We ran DD-RSH-CAM on C₂₀H₈N₂S₄ (#14) (at 0.5 GPa) and found that its theoretical smallest direct gap is 3.529 eV.

We ran DFT-LDA on alpha-CF4 (C2/c) (at 2 GPa) and found that its theoretical smallest direct gap is 12.14 eV.

When a two-dimensional crystal of ordered GeSe₀.₅Te₀.₅ (+3% uniaxial strain along a shortest lattice vector) is calculated with HSE12s, the theoretical smallest direct gap is 1.057 eV and the hole mass (harmonic mean over directions) is 0.106 m_e.

When C₆H₉GaF₃NO (#14) is calculated with vdW-DF-C09, the theoretical smallest direct gap is 3.428 eV.

When 4H-SnS₂ (#186) (+2% uniaxial strain along [11-20], other dimensions held) is calculated with r²SCAN+D3(BJ), the theoretical smallest direct gap is 1.818 eV. When unstrained SnS2 (CdI2 type (C6), P-3m1) is measured, the smallest direct gap is 2.88 eV (direct transition, optical absorption).

When MgAlInSiO6 (R3) is calculated with HSE06 hybrid DFT, the theoretical smallest direct gap is 5.603 eV and the hole mass (harmonic mean over directions) is 1.992 m_e.

When KBrI₆ (#166) is calculated with DD-RSH-CAM, the theoretical smallest direct gap is 2.560 eV.

We ran HSE06 hybrid DFT on scheelite-type SrMoO₄ (#88) (at 16 GPa) and found that its theoretical smallest direct gap is 5.360 eV.

When beta-WO₃ (#60) (+2.4% uniaxial strain along [001]) is calculated with PBEsol0, the theoretical smallest direct gap is 3.556 eV. In experiments on unstrained WO3 (P21/c), the smallest direct gap is 3.5 eV (direct optical gap, photoelectrochemical).

When Tl₂SnCl₆ (#225) (+0.75% biaxial strain in the (001) plane) is calculated with GGA-PBEsol, the theoretical smallest direct gap is 2.292 eV.

When Bi₃SbSeTe₅ (#160) is calculated with B1WC, the theoretical smallest direct gap is 0.910 eV.

We ran GW (G0W0@PBE) on HgAlInS₂Te₂ (#5) and found that its theoretical smallest direct gap is 1.542 eV.

When La₄PdO₇ (#12) (-0.5% uniaxial strain along [001]) is calculated with HSE06 hybrid DFT, the theoretical smallest direct gap is 2.580 eV, the energy relative to the unstrained cell is 0.176 meV/atom and the uniaxial stress, positive in tension is -0.593 GPa.

When Mo₃WTe₂S₂Se₄ (#6) is calculated with N12-SX, the theoretical smallest direct gap is 0.794 eV.

When Ag2GeS3 (Cc) (+1.5% biaxial strain in the (001) plane) is calculated with MN15, the theoretical smallest direct gap is 3.115 eV. As measured, unstrained Ag2GeS3 (Cmc21) has a smallest direct gap of 2.13 eV (powder, UV-vis diffuse reflectance).

When HfSn₂S₂Se₄ (#8) (+2.4% uniaxial strain along [010], other dimensions held) is calculated with HSE06+D3, the theoretical smallest direct gap is 1.616 eV, the energy relative to the unstrained cell is 5.402 meV/atom and the uniaxial stress, positive in tension is 2.647 GPa.

When a two-dimensional crystal of NbSe₂Cl₂ (-2% uniaxial strain in its plane, at right angles to a shortest lattice vector) is calculated with DFT-LDA, the theoretical smallest direct gap is 1.180 eV.

We ran AM05 on CaHgPH (#186) and found that its theoretical smallest direct gap is 0.801 eV.

We ran HSE06 hybrid DFT on ordered HgTe₀.₅S₀.₅ (#1) (+3.6% uniaxial strain along [100], other dimensions held) and found that its theoretical smallest direct gap is 1.511 eV.

We ran r²SCAN-L on Mg₃ZnHg₂S₄Se₂ (#1) and found that its theoretical smallest direct gap is 1.764 eV.

When YAlCl₆ (#5) (+1% biaxial strain in the (001) plane) is calculated with B3LYP, the theoretical smallest direct gap is 6.225 eV.

We ran r2SCAN meta-GGA on C₄H₇BrClNS₂ (#9) and found that its theoretical smallest direct gap is 2.552 eV.

We ran GFN1-xTB (tight binding) on WSSe (#187) (-0.5% biaxial strain in the (0001) plane) (remark: doubtful: it relaxed to a cell whose proportions differ from the given one's by over 8%) and found that its theoretical smallest direct gap is 1.334 eV. Experiment gives WSSe (alloy, P63/mmc) an optical gap of 1.77 eV (1 layer, micro-photoluminescence peak).

We ran DD-r²SCANH on SrGeP2O8 (C2/m) and found that its theoretical smallest direct gap is 8.804 eV and its median energy of the optical transitions is 16.92 eV.